monoclinic KSiBO$_{4}$ (No. 5) by r²SCAN -> electronic permittivity by r2SCAN 2.51
monoclinic CdBaSi$_{2}$O$_{6}$ (No. 15) by HSE -> calculated band gap 5.4 eV
tetragonal VIrO$_{4}$ (No. 113) by r²SCAN -> density 8.35 g/cm³, energy above competing phases 25 meV/atom, cohesive energy 5.64 eV/atom, states at Fermi level 0.14 per eV per atom
monoclinic MoMn$_{2}$O$_{4}$ (No. 15) by r²SCAN+U+rVV10 -> calculated least direct gap 1.28 eV
monoclinic BiAsO$_{3}$ (No. 11) by GGA-PBE -> volume 15 Å³/atom
Na11O4N (I4/m) by HSE -> calculated least direct gap 1.49 eV
orthorhombic Ir$_{4}$FeMn$_{2}$Sc (No. 65) by r²SCAN -> volume 15 Å³/atom
monoclinic TiLu$_{2}$O$_{5}$ (No. 12), gap: HSE06, wavelength: 589, thickness: 500 by r²SCAN with independent particles and HSE06's gap, where absorption reaches 1 per μm -> photon energy at which absorption reaches 1 per μm 4.87 eV
tetragonal CdMg$_{2}$Sb$_{2}$ (No. 115) by r²SCAN -> density 4.58 g/cm³, cohesive energy 2.29 eV/atom
cubic YLiRb$_{2}$F$_{6}$ (No. 225) by r²SCAN -> shear modulus 19.8 GPa, Young's modulus 52 GPa
cubic NiF$_{3}$ (No. 227) by r²SCAN+U -> largest atomic moment 1.11 μB, magnetisation 0.19 T, size of the spin polarisation at Fermi level 100 %, lead of parallel spins over the best other order 74.1 meV per magnetic atom
cubic Ti$_{4}$La$_{3}$O$_{12}$ (No. 204) by GGA-PBE -> bulk modulus 180 GPa
triclinic CaCl$_{2}$O$_{8}$ (No. 2) by r²SCAN -> density 2.43 g/cm³, cohesive energy 3.15 eV/atom; vs measured: CaCl2O8 (Pbca): density 2.651 g/cm³ (298 K)
GdCl3 (P63/m) by GGA-PBE -> energy of formation -2.3 eV/atom; vs measured: formation enthalpy -1028 kJ/mol, or -2.664 eV/atom
cubic SnLa (No. 225) by GGA-PBE -> density 6.01 g/cm³, cohesive energy 4.27 eV/atom, states at Fermi level 1.14 per eV per atom
hexagonal MnCN$_{2}$ (No. 194) by HSE -> calculated band gap 3.5 eV; vs measured: MnCN2 (R-3m): band gap 3.4 eV (powder, 295 K, N K-edge X-ray emission and absorption)
hexagonal SrBaK$_{2}$As$_{2}$ (No. 187) by r²SCAN+rVV10 -> energy above competing phases 19 meV/atom
rhombohedral La$_{2}$Ca$_{2}$C (No. 166) by r²SCAN+rVV10 -> energy of formation -0.1 eV/atom
Pt5Cu4Sb (P4/m) by r²SCAN -> density 15.66 g/cm³, energy above competing phases 11 meV/atom, cohesive energy 4.86 eV/atom, states at Fermi level 0.37 per eV per atom
lambda-EuBO$_{3}$ by the free ion's multiplets -> free f ion's effective moment at 300 K 3.1 μB
KCaH3 (Pnma) by r²SCAN -> density 1.56 g/cm³, energy above competing phases 34 meV/atom, cohesive energy 2.47 eV/atom
ramsdellite-type TiO$_{2}$ by r²SCANh -> net moment 0.0 μB/atom
monoclinic InCs$_{2}$SbI$_{6}$ (No. 12) by r²SCAN -> net moment 0.0 μB/atom
rhombohedral InLuO$_{3}$ (No. 161) by r²SCAN -> net moment 0.0 μB/atom